With CAM-B3LYP, we obtain for orthorhombic GeAsSe (Pnna) a calculated band gap of 5.10 eV.
Calculations on cubic ZrCd3 (Pm-3m) with MACE-MPA-0 (machine-learned potential) yield a volume of 21.6 Å³/atom. Experimentally, ZrCd3 (P4/mmm) has a volume of 20.99 Å³/atom (diffraction).
Calculations on orthorhombic AuSbTe2 (Cmmm) with vdW-DF3-opt1 (remark: doubtful) yield a mean Fermi velocity of 8.783 10⁵ m/s.
With MACE-MPA-0 (machine-learned potential), we obtain for tetragonal Sc4FeZn (P4/mmm) a bulk modulus of 56 GPa.
With r²SCAN+D3(BJ), we obtain for triclinic C6H14N4O4Te2 (P-1) (remark: doubtful) a hole mass (harmonic mean over directions) of 1.426 m_e.
Calculations on rhombohedral Na2MgSnCl6 (R3) with PET-OMat-S (machine-learned potential) (remark: without LO-TO splitting) yield a top optical phonon of 241 cm-1.
With PBEsol+D3(BJ), we obtain for CdClI (C2/m) a calculated smallest direct gap of 2.856 eV.
With HSE06+D3(BJ), we obtain for monoclinic C2I4O2Pt2 (C2/c) (-2.25% (001) biaxial strain, out-of-plane dimension fixed) (remark: doubtful) a hole mass (harmonic mean over directions) of 1.871 m_e.
With PBEsol, we obtain for tetragonal RuPd8 (I4/mmm) a calculated band gap of 0.00 eV.
Calculations on 2H-YCuO2 (P6_3/mmc) with r2SCAN yield an energy of formation of -2.64 eV/atom.
With r2SCAN, we obtain for tetragonal YTaO4 (yttrium tantalate) (P-4m2) (at 5 GPa) a lattice constant a of 3.546 Å, a lattice constant c of 5.317 Å, a density of 8.290 g/cm³, a mean distance to the nearest neighbour of 2.096 Å, a shortest distance from O to its first shell of neighbours of 2.021 Å and a longest distance from O to its first shell of neighbours of 2.545 Å. In the lab, YTaO4 (phase not stated) at ambient pressure shows a density of 7.5 g/cm³ (Nb-activated phosphor).
Calculations on tetragonal AgCd2AlTe4 (I-42m) with r2SCAN yield a shear modulus (Hill average) of 15.63 GPa, a Young's modulus (Hill average) of 41.90 GPa, an elastic constant C11 of 57.16 GPa, an elastic constant C12 of 36.39 GPa and an elastic constant C13 of 37.54 GPa.
With r2SCAN, we obtain for orthorhombic W3BC3 (Imm2) (using the V3BC3 cell parameters) a mean distance to the nearest neighbour of 1.861 Å and a mean distance from the W site to its first shell of neighbours of 2.344 Å.
Calculations on orthorhombic Ta7W (Cmmm) (-1% uniaxial strain parallel to [100]) with EAM (force field) yield an energy relative to the unstrained cell of 0.826 meV/atom and a uniaxial stress, positive in tension of -1.482 GPa.
Calculations on rhombohedral KScSeTe (R3m) with LDA yield a volume of 27.2 Å³/atom.
Calculations on cubic Sc6SnGeN (F-43m) with PBEsol yield a density of states within about 0.2 eV of the Fermi level of 1.008 states/eV per atom.
Calculations on monoclinic MgCuInTe3 (Cm) with WC (remark: doubtful) yield a hole mass (harmonic mean over directions) of 0.211 m_e.
Calculations on tetragonal HfTiNbGa (P4mm) with HSE06 yield a bulk modulus of 125 GPa.
Calculations on orthorhombic TaRh5 (Cmmm) (ε_biax = +1% in the (010) plane) with OFR2 yield a density of states within about 0.2 eV of the Fermi level of 0.801 states/eV per atom.
Calculations on orthorhombic USn2 (Cmmm) with HSE06 yield a calculated band gap of 0.00 eV.
With PBEsol+DMFT, we obtain for monoclinic C6H16I2N2Pd (C2/c) a largest lasting moment of a d shell in the paramagnet of 0.023 μB and a largest instantaneous moment of a d shell of 0.801 μB.
With r²SCAN+D3(BJ), we obtain for Sn2PtS6 (C2/m) a volume of 21.6 Å³/atom.
Calculations on Al3MoRu2 (P4/mmm) (on the lattice of Ti3MoRu2) with GAM yield a density of states within about 0.2 eV of the Fermi level of 0.881 states/eV per atom, a shear modulus (Hill average) of 82.99 GPa, a Young's modulus (Hill average) of 208.2 GPa, an elastic constant C11 of 203.7 GPa, an elastic constant C12 of 106.6 GPa and an elastic constant C13 of 108.7 GPa.
With PBEsol, we obtain for trigonal MoRuIrO6 (P3m1) (ε_biax = -3.6% in the (0001) plane) a density of states within about 0.2 eV of the Fermi level of 0.381 states/eV per atom, a spin polarisation near the Fermi level of 10.30 %, a largest spin moment on one atom of 0.868 μB, an energy relative to the unstrained cell of 2.678 meV/atom and a mean in-plane stress, positive in tension of 4.211 GPa.
Calculations on monoclinic C26H12Br4FeO2S12 (C2/c) (ε_biax = -1% in the (001) plane) with LDA yield a density of states within about 0.4 eV of the Fermi level of 0.107 states/eV per atom, a spin polarisation near the Fermi level of -36.87 % and a largest spin moment on one atom of 3.572 μB.
Calculations on monoclinic ZnN6 (C2) with r2SCAN yield a lattice constant a of 10.93 Å, a lattice constant b of 5.610 Å, a lattice constant c of 7.171 Å, a density of 2.542 g/cm³, a mean distance to the nearest neighbour of 1.285 Å and a β of the conventional cell of 117.4 °.
With r2SCAN, we obtain for rhombohedral KBe2BO3F2 (R-3c) a lattice constant a of 4.430 Å, a lattice constant c of 36.86 Å, a density of 2.447 g/cm³, a mean distance to the nearest neighbour of 1.591 Å, a shortest distance from B to its first shell of neighbours of 1.371 Å and a longest distance from B to its first shell of neighbours of 1.371 Å. In the lab, KBe2BO3F2 (R-3c) shows a = 4.422, c = 37.524 Å (298 K, diffraction). In the lab, KBe2BO3F2 (R32) shows a density of 2.4 g/cm³ (single crystal).
With WC, we obtain for Mn2RuC6As6 (P-31m) (remark: not the ground state; doubtful: it includes the strain energy of another functional's geometry) an energy of formation of 1.39 eV/atom.
Calculations on MgSn2Sb2 (Cmc21) with r²SCAN-L (remark: doubtful: it includes the strain energy of another functional's geometry) yield an energy of formation of 0.00 eV/atom.
Calculations on VAu (P21/m) with HSE06 (remark: doubtful) yield a density of states within about 0.2 eV of the Fermi level of 0.511 states/eV per atom and a mean Fermi velocity of 5.860 10⁵ m/s.
Calculations on tetragonal Sm2Ir3PdSi4 (P-4m2) with HSE06 yield a density of states within about 0.2 eV of the Fermi level of 0.412 states/eV per atom, a spin polarisation near the Fermi level of 9.19 % and a largest spin moment on one atom of 5.121 μB.
With EAM (force field), we obtain for tetragonal CoNi5Al (I4mm) (remark: doubtful: it relaxed to a cell whose proportions differ from the given one's by over 8%) a shear modulus (Hill average) of 55.91 GPa, a Young's modulus (Hill average) of 144.6 GPa, an elastic constant C11 of 223.0 GPa, an elastic constant C12 of 38.83 GPa, an elastic constant C13 of 92.34 GPa and an elastic constant C33 of 158.0 GPa.